Calculated properties

As measured, unstrained BeGeN2 (Pmc21) has a band gap of 4.9 eV (powder, diffuse reflectance). With DSH, we obtain for chalcopyrite BeGeN<sub>2</sub> (+0.8% biaxial strain in the (100) plane) a calculated smallest direct gap of 5.108 eV.
With DD-PBE0, we obtain for LuCsSeTe (space group R3m, No. 160) a calculated smallest direct gap of 2.546 eV.
With SCAN+rVV10, we obtain for Sn<sub>2</sub>Lu<sub>2</sub>O<sub>7</sub> (space group C2/m, No. 12) a calculated smallest direct gap of 3.132 eV.
Experimentally, BiOCl (P4/nmm) has a smallest direct gap of 3.5 eV (298 K, optical absorption). With RS-DDH, we obtain for bismoclite (BiOCl) a calculated smallest direct gap of 4.313 eV.
Calculations on Nb<sub>2</sub>ScK<sub>3</sub>O<sub>8</sub> (space group P-3m1, No. 164) with LDA yield a calculated smallest direct gap of 3.940 eV.
Calculations on GaAuTi (space group F-43m, No. 216) (on the lattice of HfAuGa) with HSE yield a calculated smallest direct gap of 1.229 eV.
Calculations on K3Ag3Sb2 (space group R-3m) with OFR2 yield a calculated smallest direct gap of 1.222 eV.
With vdW-DF2, we obtain for MgAg2SiS4 (space group I-42m) a calculated smallest direct gap of 1.323 eV.
When unstrained HfO2 (monoclinic, P21/c) is measured, the smallest direct gap is 5.61 eV (powder, 300 K, diffuse reflectance). Calculations on baddeleyite-type HfO<sub>2</sub> (+3% uniaxial strain along [001]) with GW (G₀W₀@HSE06) yield a calculated smallest direct gap of 6.345 eV.
With rVV10, we obtain for PtS<sub>2</sub>Cl<sub>2</sub> (space group C2/m, No. 12) (+1.6% uniaxial strain along [010]) a calculated smallest direct gap of 0.791 eV.
Calculations on Sn<sub>2</sub>CdSrP<sub>4</sub> (space group I-4, No. 82) with WC yield a calculated smallest direct gap of 0.212 eV.
Calculations on SnSi<sub>7</sub>C<sub>8</sub> (space group R3m, No. 160) with vdW-DF-cx yield a calculated smallest direct gap of 2.290 eV.
Calculations on PNO<sub>2</sub>Br<sub>6</sub> (space group C2/m, No. 12) with HISS yield a calculated smallest direct gap of 1.562 eV.
Calculations on RhNaSe<sub>2</sub> (space group P-3m1, No. 164) with HSE yield a calculated smallest direct gap of 1.838 eV.
Calculations on SnPbSSe (space group P2/m, No. 10) (-0.8% biaxial strain in the (010) plane) with r2SCAN+rVV10+SOC (remark: doubtful: the gap is so narrow that the bands may be crossed or inverted) yield a calculated smallest direct gap of 0.208 eV.
With MS-PBEl, we obtain for TiAuAgCs<sub>2</sub>S<sub>4</sub> (space group C222, No. 21) (at 0.5 GPa) a calculated smallest direct gap of 2.002 eV.
In the lab, Ba2OTe (P4/nmm) shows an optical gap of 2.93 eV (for light polarised perpendicular to c, at an unstated temperature, by optical absorption, on a thin flake of a single crystal). Calculations on Ba<sub>2</sub>OTe (space group P4/nmm, No. 129) (+4.5% shear strain between [001] and [100]) with GLLB-SC yield a calculated smallest direct gap of 3.789 eV.
With HSE, we obtain for Ca<sub>4</sub>SeTe<sub>3</sub> (space group Cmmm, No. 65) (+3% uniaxial strain along [010], other dimensions held) a calculated smallest direct gap of 2.422 eV.
Experimentally, TiSrN2 (P4/nmm) has a band gap of 1.63 eV (polycrystal, optical absorption edge). With HSE, we obtain for TiSrN<sub>2</sub> (space group P4/nmm, No. 129) a calculated smallest direct gap of 1.952 eV.
Calculations on SnCuYSe<sub>2</sub>S (space group Cc, No. 9) with GW (G₀W₀@r2SCAN) yield a calculated smallest direct gap of 2.053 eV.
With HSE, we obtain for SnAg<sub>2</sub>BaS<sub>4</sub> (space group I222, No. 23) (-2.4% uniaxial strain along [010]) a calculated smallest direct gap of 2.115 eV, an energy relative to the unstrained cell of 1.055 meV/atom and a uniaxial stress, positive in tension of -0.557 GPa.
Measurements on unstrained InCuTe2 (chalcopyrite, I-42d) find a band gap of 0.95 eV (298 K). With HSE, we obtain for chalcopyrite InCuTe<sub>2</sub> (-1% biaxial strain in the (110) plane) a calculated smallest direct gap of 1.034 eV, an energy relative to the unstrained cell of 1.723 meV/atom and a mean in-plane stress, positive in tension of -0.902 GPa.
Experiment gives unstrained Zn5CdSe6 (alloy, F-43m) a band gap of 2.43 eV (295 K, free-exciton photoluminescence). With LDA, we obtain for Zn<sub>5</sub>CdSe<sub>6</sub> (space group R3m, No. 160) (on the lattice of CdZn5S6) a calculated smallest direct gap of 1.334 eV.
With r²SCAN, we obtain for AlGaCu<sub>2</sub>S<sub>3</sub>Se (space group P1, No. 1) (on the lattice of Cu2InAlS3Se) a calculated smallest direct gap of 1.172 eV.